Calculated properties

At the r²SCAN level, L12 YIn$_{3}$ shows an atomic volume of 25 A^3/atom. In the lab, YIn3 (Pm-3m) shows a volume of 24.33 Å³/atom (diffraction).
At the GGA-PBE level, the (001) rock salt titanium monocarbide surface (t$_{film}$ = 8.6 Å) shows a D(E) averaged from about 0.2 eV below to about 0.2 eV above E$_{F}$ of 0.181 states/eV per atom.
According to WC, the (11-20) surface of In3Ga2As5 (Cm) (6.3 Å film) (remark: doubtful: it includes the strain energy of another functional's geometry) has a surface energy per unit area of 0.6 J/m^2.
At the GGA-PBE level, the (001) surface of monoclinic ZnP$_{2}$O$_{6}$ (zinc metaphosphate) (C2/c, monoclinic) (t$_{film}$ = 9.5 Å) shows an average nearest-neighbour interatomic distance of 1.577 Å, a z$_{max}$ − z$_{min}$ of the slab's atomic positions of 9.732 Å and a shortest interatomic distance d$_{min}$ of 1.472 Å.
At the LDA level, a sheet of BeCl2 (P-3m1) (3 layers) shows an ionisation energy of 7.8 eV.
According to GGA-PBEsol, a sheet of ordered GaTe$_{0.5}$Se$_{0.25}$S$_{0.25}$ (remark: doubtful) has an ionisation energy of 4.9 eV.
According to GGA-PBE, Zn substituting for Ga in InGaAs2 (P3m1) (under -1.5% of biaxial strain in the (0001) plane, 1 in 9) (remark: doubtful) has an energy of substitution of 0.5 eV.
According to GGA-PBEsol, rhombohedral ordered Cd$_{0.4}$Zn$_{0.6}$S$_{0.6}$Se$_{0.4}$ (R3m, rhombohedral) has a computed E$_{g}$ (direct) of 1.171 eV.
At the PBEsol+D3 level, PbGe (F-43m) shows a D(E) averaged from about 0.2 eV below to about 0.2 eV above E$_{F}$ of 0.200 states/eV per atom and an average Fermi velocity of 7.990 10⁵ m/s.
According to GGA-PBEsol, the point defect $\mathrm{H_{i}}^{0}$ in wurtzite magnesia (O-rich environment, 36 atoms per supercell) has an E$_{f}$ of 2.5 eV.
At the PBE+rVV10L level, the (10-10) wurtzite mercuric sulfide surface (t$_{film}$ = 14.7 Å) shows an EA of 5.3 eV.
At the GGA-PBEsol level, the (010) surface of Pb3Se2Te (P21/m) (4.4 Å film) shows an ionisation energy of 4.8 eV.
At the GGA-PBE level, P substituting for Te (3-fold site) in a sheet of GeSb2Se2Te2 (1 in 8) (remark: doubtful: the moment doesn't fit the electron count, so bands are partly filled on this k-mesh) shows a total spin magnetic moment of the cell of 0.778 μ_B and a largest local spin magnetic moment μ$_{spin}$ of 0.081 μ_B.
At the GGA-PBE level, the (001) tetragonal Nb$_{2}$VCN$_{2}$ surface (I4/mmm, tetragonal) (t$_{film}$ = 6.7 Å) shows a work function Φ of 3.0 eV.
According to r²SCAN+D3(BJ), a sheet of rhombohedral Bi$_{2}$Te$_{3}$ (bismuth(III) telluride) (R-3m, rhombohedral) (2-layer) has an ionisation energy of 5.1 eV. Measurements on Bi2Te3 (R-3m) find an ionisation energy of 5.3 eV (photoemission threshold).
According to SevenNet-0 (machine-learned potential), the point defect $\mathrm{Zn_{In}}$ (site 1 of 4) in orthorhombic Au$_{2}$In$_{2}$SnSb (Pmm2, orthorhombic) (sublattice concentration 1/8) has an energy of substitution of 0.1 eV.